Calculated properties

At the r2SCAN+U level, cubic perovskite strontium ferrate(IV) (Pm-3m) shows a log moment slope with log volume of 0.24 and a hydrostatic bulk modulus of 165 GPa. Experimentally, SrFeO3 (Pm-3m) has a bulk modulus of 146 GPa. At the r²SCAN level, TiCuZn2 (P4/mmm) shows a log moment slope with log volume of 0.89 and a hydrostatic bulk modulus of 123 GPa.